Simulation summary

DFT-PBEsol gives the CaLi2 (100) surface (No. 139) (5.7 Å film) a N(E) within ~0.2 eV of EF of 0.993 states/eV per atom.
DFT-HSE06 predicts that Sc2Ge2Se5 (No. 164) has a calculated direct gap Eg,dir of 1.246 eV.
DFT-PBE gives neutral antisite Mn on the Ge sublattice in manganese metagermanate (MnGeO3) (No. 161) (40-atom cell) a total spin magnetic moment of the cell of 3 μB and a maximum local spin moment of 3.936 μB.
revPBE gives the InAlPAs (11-20) surface (No. 160) (10.3 Å film) a VBM depth below vacuum of 5.1 eV.
PBE0 predicts that Br on the I site in hexagonal lithium iodide (1 in 18) has a calculated largest gap near EF of 6.192 eV and a calculated HOMO-LUMO gap of 6.192 eV. In the lab, LiI (P63mc) shows an optical gap of 6.12 eV (film, exciton spectrum).
DFT (LDA) gives a (100)-oriented surface of digallium trisulfide (Ga2S3) (No. 44) (7.3 Å film) a γ_surf of 0.6 J m-2.
HSE06@PBE gives Y2GeSiO7 (Cm) a calculated largest gap near EF of 6.158 eV and a calculated HOMO-LUMO gap of 6.158 eV.
DFT (LDA) predicts that Sn4Si3GeO16 (Pmm2) (remark: doubtful: it includes the strain energy of another functional's geometry) has a ΔEf of -2.2 eV/atom.
MS2 predicts that the θ-aluminum(III) oxide (100) surface (No. 12) (5.8 Å film) has an electron affinity χ of 2.4 eV. Measurements on Al2O3 (amorphous) find an electron affinity of 3 eV.
MACE-MPA-0 (machine-learned potential) predicts that Ga5As4Sb (No. 160) has a min. optical phonon freq. at Γ (imag. as negative) of 35.52 cm-1.
DFT (LDA) gives the Cu2Al3 (10-10) surface (No. 164) (3.6 Å film) a N(E) within ~0.2 eV of EF of 0.564 states/eV per atom.
DFT-PBEsol gives the WMoC2 (11-20) surface (No. 187) (5.8 Å film) a N(E) within ~0.2 eV of EF of 0.579 states/eV per atom.
DFT-PBEsol gives HfNbO4 (No. 115) an average volume per atom of 11 A^3/atom.
HSE06@PBE predicts that calcite calcium carbonate has a calculated energy gap of 7.2 eV.
vdW-DF-cx predicts that a sheet of ZrSnSe4 (P2/m) (1 layer) (remark: doubtful: it includes the strain energy of another functional's geometry) has a ΔEf of -0.7 eV/atom.
r2SCAN+rVV10 predicts that the HfNb2 (11-20) surface (No. 164) (7.1 Å film) has a calculated energy gap of 0.0 eV.